First-principles data

r²SCAN run on Hf2Zr2TiN5 (space group Immm), -1% biaxial strain in the (010) plane finished: cell volume per atom = 11.2 Å^3/atom
GGA-PBEsol run on zincblende CdSe, under biaxial strain of +1% in the (001) plane finished: cell volume per atom = 28.4 Å^3/atom; vs experimental value: unstrained CdSe (P63mc): volume = 28.05 Å³/atom (diffraction)
GGA-PBEsol run on tetragonal NaCsClI (space group P4/mmm, tetragonal) finished: cell volume per atom = 42.7 Å^3/atom
PET-OMAD-S (machine-learned potential) run on Ge3Hf3N8 (space group R3) finished: cell volume per atom = 13.2 Å^3/atom
GFN1-xTB (tight binding) run on B3 TiC finished: cell volume per atom = 12.0 Å^3/atom; vs experimental value: TiC (Fm-3m): volume = 10.13 Å³/atom (diffraction)
MACE-MPA-0 (machine-learned potential) run on Nb2MoVO8 (space group Pm), -2% uniaxial strain along [100] (remark: doubtful: it relaxed to a cell whose proportions differ from the given one's by over 8%) finished: cell volume per atom = 12.2 Å^3/atom
GGA-PBE run on wurtzite CuCl (space group P63mc), -0.8% uniaxial strain along [1-100] finished: cell volume per atom = 19.9 Å^3/atom; vs experimental value: unstrained CuCl (P63mc): volume = 21.25 Å³/atom (diffraction)
PET-OMAD-S (machine-learned potential) run on tetragonal Au4NCl (space group I-4m2, tetragonal), 4 GPa finished: cell volume per atom = 17.1 Å^3/atom
PET-OMAD-S (machine-learned potential) run on NbTi3Si4 (space group Pmmm) finished: cell volume per atom = 14.5 Å^3/atom
r²SCAN run on orthorhombic BaSrZr2O6 (space group Imm2, orthorhombic), 8 GPa finished: cell volume per atom = 13.8 Å^3/atom
LAK run on lonsdaleite Si finished: cell volume per atom = 20.4 Å^3/atom; vs experimental value: Si (Fd-3m): volume = 20.02 Å³/atom (diffraction)
PET-OMat-S (machine-learned potential) run on tetragonal Fe4SbAs (space group P4mm, tetragonal) finished: cell volume per atom = 14.6 Å^3/atom
rigid-ion Morse (force field) run on tetragonal Ba2SrTi3O9 (space group P4mm, tetragonal) (remark: doubtful) finished: cell volume per atom = 12.6 Å^3/atom
rev-vdW-DF2 run on trigonal Pb8C7Ge (space group P3m1, trigonal) finished: cell volume per atom = 20.3 Å^3/atom
GGA-PBEsol run on Cu2ScAlO4 (space group P-3m1) finished: cell volume per atom = 11.3 Å^3/atom
MACE-MPA-0 (machine-learned potential) run on trigonal CdHgSSe (space group P3m1, trigonal) finished: cell volume per atom = 28.6 Å^3/atom
TPSS run on GeSi2 (space group C2/m), +3.6% uniaxial strain along [100] finished: cell volume per atom = 21.8 Å^3/atom
PBE+D3 run on orthorhombic ZnHgSeTe (space group Pmm2, orthorhombic), under biaxial strain of +1% in the (100) plane finished: cell volume per atom = 28.9 Å^3/atom
rSCAN run on cubic Ba2Si (space group Fm-3m, cubic), under biaxial strain of -0.75% in the (001) plane finished: cell volume per atom = 42.6 Å^3/atom
non-SCC DFTB (tight binding) run on orthorhombic SiO2 (space group P2_12_12_1, orthorhombic) finished: cell volume per atom = 13.5 Å^3/atom; vs experimental value: volume = 15.57 Å³/atom (diffraction)
r2SCAN+rVV10 run on tetradymite-type Sb2SeTe2 (space group R-3m), +2% biaxial strain in the (0001) plane finished: cell volume per atom = 31.6 Å^3/atom; vs experimental value: unstrained Sb2SeTe2 (R-3m): volume = 30.32 Å³/atom (302 K, diffraction)
GGA-PBEsol run on trigonal InGa2Sb3 (space group P3m1, trigonal), 1.5 GPa finished: cell volume per atom = 29.7 Å^3/atom
SevenNet-0 (machine-learned potential) run on hexagonal Cu6Ir3Pt (space group P-6m2, hexagonal) finished: cell volume per atom = 13.5 Å^3/atom
EAM (force field) run on cubic PdAu (space group Fd-3m, cubic) finished: cell volume per atom = 15.8 Å^3/atom